Formula, Method, Unit-cell parameter a [Å], b lattice parameter [Å], Lattice parameter c [Å], measured
orthorhombic PdSe2, r2SCAN+D4, 5.762, 5.896, 7.890, "a = 5.72, b = 5.8, c = 7.67 Å (diffraction, on the paper's own axes)"